First-principles data

When a freestanding sheet of YZrCl2 is calculated with DFT-PBE (remark: without LO-TO splitting), the maximum zone-center phonon frequency (no LO-TO splitting) is 290 cm^-1.
When SnSSe in C2/m ([010] axis strained uniaxially by -0.5%) is calculated with PBE+D3(BJ) (remark: doubtful: the k-points may have missed a band edge, or a crossing of bands), the directionally averaged hole effective mass (harmonic mean) is 0.389 m_e.
When Mn2Ni4MgSi in R-3m is calculated with DFT-PBEsol, the enthalpy of formation is -0.23 eV atom⁻¹.
When Ag2Nb2O3Se3 in R3 (8 GPa) is calculated with DFT-PBE, the average volume per atom is 16.4 Å³ per atom.
We ran WC on MgMn4S6 in R-3 (remark: doubtful: it includes the strain energy of another functional's geometry) and found that its enthalpy of formation is -0.70 eV atom⁻¹.
When C15 ScAl2 in Fd-3m is calculated with MACE-MPA-0 (machine-learned potential), the average volume per atom is 18.3 Å³ per atom.
We ran WC on tetragonal calcium dichloride and found that its calculated direct band gap is 5.268 eV. Experiment gives CaCl2 (Pnnm) a band gap of 10.5 eV (single crystal, XPS and quantum yield).
When berndtite (stannic sulfide) in P-3m1 ((0001) plane strained biaxially by -0.8%) is calculated with GW (G0W0 from LDA), the calculated electronic band gap is 2.14 eV. In the lab, unstrained SnS2 (CdI2 type, berndtite, P-3m1) shows a band gap of 2.2 eV.
When In2CS in P3m1 ((0001)-plane biaxial strain: +2%, cell clamped out of plane) is calculated with r2SCAN+D3(BJ), the strain energy is 9.864 meV per atom and the average in-plane stress (tensile positive) is 3.685 GPa.
When a sheet of CuAlTe2 (+6% uniaxial strain in its plane, at right angles to a shortest lattice vector, other dimensions held) is calculated with DFT-PBEsol, the mean distance to the closest neighbouring atom is 2.646 Å, the vertical distance between the top and bottom atoms is 3.337 Å, the shortest Al–X distance (X in the first shell) is 2.646 Å and the longest center-to-vertex distance in the Al coordination polyhedron is 2.948 Å.
We ran PBE+D3(BJ) on LaYTe6 in Amm2 ((001)-plane biaxial strain: +1%, cell clamped out of plane) (remark: doubtful) and found that its DOS within ~0.2 eV of EF is 0.275 states/eV per atom.
We ran DFT-PBE on NbMoO5 in Amm2 (ε = -1.5% along [001], all other strain components zero) and found that its calculated electronic band gap is 0.00 eV.
When ordered ScAl0.5Ga0.5O3 in R3 is calculated with DFT-PBEsol, the directionally averaged hole effective mass (harmonic mean) is 1.586 m_e.
We ran DFT-PBEsol on LiZn in P4/mmm and found that its enthalpy of formation is -0.11 eV atom⁻¹.
When Ni2CuIn3 in Cmmm (on the lattice of Ni2AuIn3) is calculated with DFT-r2SCAN, the DOS within ~0.2 eV of EF is 0.484 states/eV per atom.
We ran DFT (LDA) on cubic perovskite lead metastannate and found that its calculated direct band gap is 1.516 eV. In experiments on PbSnO3 (Fd-3m), the band gap is 2.8 eV (powder, UV-vis diffuse reflectance).